First-principles data

AgLiCdSiSe2S2 [P1, No. 1] by GW (G0W0 from r2SCAN) => median energy of the optical transitions 7.013 eV
InGa2AlSe6 [C2/c, No. 15] by HSE06 => calculated band gap 1.08 eV
(11-20)-oriented MgSc2MnO6 surface [R-3, No. 148], slab thickness = 7.9 Å by PBEsol => calculated band gap 0.98 eV
Zr8Ga4CN3 [P-3m1, No. 164], neutral Ga vacancy (site 2 of 2), supercell size: 48 atoms, reference: pure elements by r2SCAN+SOC => formation energy 2.80 eV
Ag7Cu [I4/mmm, No. 139], neutral Cu vacancy, 32-atom simulation cell, Ag-rich chemical potentials by BEEF-vdW (remark: doubtful: it includes the strain energy of another functional's geometry) => formation energy 0.88 eV
Pd5AgP [P4/mmm, No. 123], Pt dopant on an Ag site, sublattice concentration 1/4 by rMS-RPBEl (remark: doubtful: it includes the strain energy of another functional's geometry) => substitution energy -0.04 eV
(100)-oriented LaRu2SiAs surface [I4mm, No. 107], slab thickness = 8.4 Å by HSE06 => calculated band gap 0.00 eV
TiPt4Se5Te5 [P3m1, No. 156], neutral Te vacancy (site 3 of 5), 45 atoms per supercell by r2SCAN+D3(BJ) (remark: doubtful) => net spin moment of the cell 0.609 μB
Sr2ZnWO6 [I4/m] by r²SCAN => formation energy -2.71 eV per atom
Zr5NbBC4 [C2/m, No. 12] by HSE06 => formation energy -0.85 eV per atom
LuPtAl [Pnma, No. 62], Hf dopant on a Lu site, sublattice concentration 1/8 by PBEsol => substitution energy 0.57 eV
Pd3Se4 [C2/m] by PBEsol => volume 18.9 Å³ per atom
(100)-oriented ZnP2 surface [Pna2_1, No. 33], slab thickness = 13.8 Å by WC => calculated smallest direct gap 1.670 eV; vs experiment: bulk ZnP2 (P41212): smallest direct gap = 2.46 eV (optical spectra)
zircon-type LuVO4 [I41/amd], Na substituting for V, 1 in 6 by BLYP => net spin moment of the cell 4 μB, largest spin moment on one atom 0.780 μB
CsLiTeBr6 [P312] by PBEsol => mean electronic relative permittivity 3.627, long-wavelength refractive index (mean over directions) 1.904, birefringence (extraordinary less ordinary index) -0.219
Y4PdCu2Zn, (11-20) film, about 7 Å thick ({110} on the underlying cubic axes), with Au for the outermost Cu by r²SCAN => density of states within about 0.2 eV of the Fermi level 0.779 states/eV per atom
(11-20)-oriented La3N2S surface [P-3m1, No. 164], slab thickness = 7.6 Å by r²SCAN => surface energy 1.06 J/m²
MgB4 [Pnma, No. 62], Cu dopant on a Mg site, sublattice concentration 1/8 by r²SCAN => lattice constant a 5.522 Å, lattice constant b 4.389 Å, lattice constant c 7.299 Å, mean distance from the doped site to its 5 nearest neighbours 2.351 Å, change in volume per atom -0.419 %
Nb6FeSn2 [P31m, No. 157] by PBEsol+DMFT => largest lasting moment of a d shell in the paramagnet 0.196 μB, largest instantaneous moment of a d shell 1.790 μB
Y6GeP2Se3 [P-1], neutral P vacancy, 36-atom cell, from the pure elements by r²SCAN => formation energy 4.48 eV
NiAuIn2 [P-3m1], (10-10) surface, 10.8 Å film by r²SCAN => density of states within about 0.2 eV of the Fermi level 0.460 states/eV per atom
IrCo2NiAl4 [R-3m, No. 166], Zn dopant on an Al site (next to 6 Al, 4 Co, 3 Ir and 1 Ni), sublattice concentration 1/16 by PBEsol+DMFT => largest lasting moment of a d shell in the paramagnet 0.347 μB, largest instantaneous moment of a d shell 1.353 μB
InAl5P5Sb [Cm, No. 8], Ge dopant on a P site (site 2 of 5), sublattice concentration 1/15 by HSE06 => calculated widest gap near the Fermi level 0.945 eV, calculated gap between filled and empty levels 0.000 eV
Ba4Zn2As2BiSb [Pm] by r²SCAN => hole mass (harmonic mean over directions) 0.171 m_e, energy of mixing from Ba2ZnAsSb and Ba2ZnAsBi in the P21/m structure 0.765 meV/atom